Simulation summary

BLYP gives Fe2CoPd5 (space group P4/mmm) (+1.5% equibiaxial strain in (100), other strain components zero) a net spin moment of 1.21 μB per atom. DFT-PBEsol predicts that titanium(IV) oxide (space group Pnma) has a volume per atom of 16.6 A^3/atom. Experimentally, TiO2 (P42/mnm) has a volume of 10.38 Å³/atom (diffraction).